Task: estimate the r²SCAN+D3(BJ)-ATM result for cubic Cs₂SnF₆ (cesium hexafluorostannate(IV)) [#225] (remark: without LO-TO splitting).
Answer: highest optical phonon frequency at Γ 560 cm^-1

Q: What does PET-OMat-S (machine-learned potential) give for HfWNb2Si4 [Pm] (remark: without LO-TO splitting)?
A: The highest optical phonon frequency at Γ is 425 cm^-1.

Q: What does r2SCAN give for a sheet of Hf2Zr3S10 (remark: without LO-TO splitting)?
A: The highest optical phonon frequency at Γ is 343 cm^-1.

Q: What does PET-OMAD-S (machine-learned potential) give for Na3LiBr4 [P-43m] (remark: without LO-TO splitting)?
A: The highest optical phonon frequency at Γ is 282 cm^-1.

Task: estimate the PET-OMat-S (machine-learned potential) result for cubic SiC₇ [#215] (under biaxial strain of +2.4% in the (001) plane) (remark: without LO-TO splitting).
Answer: highest optical phonon frequency at Γ 1160 cm^-1

Experiment gives unstrained GaSb (zinc blende, F-43m) a highest zone-centre phonon of 225.6 cm⁻¹ (Raman scattering).
Q: What does PET-OMat-S (machine-learned potential) give for GaSb (gallium(III) antimonide) (uniaxially strained by +1.6% along [001]) (remark: without LO-TO splitting)?
A: The highest optical phonon frequency at Γ is 209 cm^-1.

Task: estimate the PET-OMat-S (machine-learned potential) result for tetragonal HfVO₄ [#109] (remark: without LO-TO splitting).
Answer: highest optical phonon frequency at Γ 780 cm^-1

Q: What does PBEsol give for tetragonal In₂GaAs₃ [#119] (under biaxial strain of +1.2% in the (001) plane) (remark: without LO-TO splitting)?
A: The highest optical phonon frequency at Γ is 235 cm^-1.

Task: estimate the LDA result for B20 CoGe [P213] (remark: without LO-TO splitting).
Answer: highest optical phonon frequency at Γ 302 cm^-1

Task: estimate the PBE result for HgZnS2 [P3m1] (on the lattice of HgZnSe2) (remark: without LO-TO splitting).
Answer: highest optical phonon frequency at Γ 247 cm^-1

Q: What does PBE give for orthorhombic SnPN₃ [#38] (remark: without LO-TO splitting)?
A: The highest optical phonon frequency at Γ is 1049 cm^-1.

Q: What does r2SCAN give for tetragonal SrBr₂ (strontium dibromide) [#136] (remark: without LO-TO splitting)?
A: The highest optical phonon frequency at Γ is 146 cm^-1.